First-principles data

crystal, space group, system, functional, result, expt.
trigonal Sn2S3Te, P3m1, +1.5% strain applied along the [1-100] axis, LDA, N(E) within ~0.2 eV of E_F 0.254 states/eV per atom, -
cubic MnKRbF6, F-43m, uudd state, GW (G₀W₀@r2SCAN), computed E_gap 7.62 eV, -
monoclinic NiRu4Ge5, C2/m, -, HSE06, computed E_gap 0.00 eV, -
ZnTi2N MAX phase, -, -, PBEsol, volume per atom 12.8 Å3/atom, -
hexagonal AlCr4N3, P6_3/mmc, -, MS1, computed E_gap 0.00 eV, -
monoclinic C6H6S6, P2_1/c, +1.6% strain applied along the [010] axis, LDA, average electron effective mass 1.61 mₑ, -
AuRh7, Fm-3m, -, PBEsol, volume per atom 13.9 Å3/atom, -
monoclinic Si5Ge3C2, Cm, -, r²SCAN, shortest Si nearest-neighbour distance 1.911 Å; maximum first-shell bond length around silicon 2.352 Å, -
tetragonal Al2WCo2, I4/mmm, -, MVS, N(E) within ~0.2 eV of E_F 1.053 states/eV per atom; electron spin polarization in an energy window around E_F -98.91 %; maximum site-projected spin moment 1.609 μB, -
andalusite (Al2SiO5), -, applied [100]–[001] shear of +3.6%, PBEsol, hole effective mass m_h* harmonically averaged over directions 3.110 mₑ; total energy per atom referenced to zero strain 3.385 meV atom⁻¹; tangential stress 2.793 GPa, -
orthorhombic In5NSb4, Cmmm, -, PBEsol, E_form 0.22 eV atom⁻¹, -
DyRu2BP, Cmcm, -, HISS, volume per atom 14.6 Å3/atom, -
Ti2CuAl4, R-3m, on the lattice of Pt2CuAl4, r²SCAN, average nearest-neighbor distance 2.603 Å; average nearest-neighbor distance at the 11-coordinate Ti site 2.791 Å, -
tetragonal GeS2, I-42d, -, HSE06, volume per atom 24.7 Å3/atom, volume 22.88 Å³/atom (diffraction)
tetragonal PICl6, P-42_1m, pressurized to 2 GPa, DD-RSH-CAM, computed E_gap 4.85 eV, -
Ag2PbMo2O8, R-3m, -, OFR2, computed smallest direct gap 2.603 eV, -
rhombohedral BiSr2SbO6, R-3, -, N12, computed E_gap 2.35 eV, -
monoclinic BiSn2Au, P2_1/m, -, PBEsol, E_form -0.08 eV atom⁻¹, -
In2Ga2Al3P7, R3m, -, r²SCAN, average electron effective mass 0.39 mₑ, -
cubic AlFe4Co8Si3, Pm-3m, -1.5% (001) biaxial strain, PET-OMat-S (machine-learned potential), volume per atom 11.1 Å3/atom, -
HfTiMo2O10, P-1, "+2.4% uniaxial strain along [001], other dimensions held", RS-DDH, computed E_gap 4.28 eV, -
monoclinic C4H10N2O4, P2_1/c, -, r2SCAN+D3(BJ), computed E_gap 3.24 eV, -
AcFeO6Br, P312, on the lattice of AcFeO6I, r²SCAN, average nearest-neighbor distance 2.005 Å; average nearest-neighbor distance at the 6-coordinate Br site 2.025 Å, -
trigonal In2ZnPt2, P-3m1, pressurized to 8 GPa, PBEsol, volume per atom 17.4 Å3/atom, -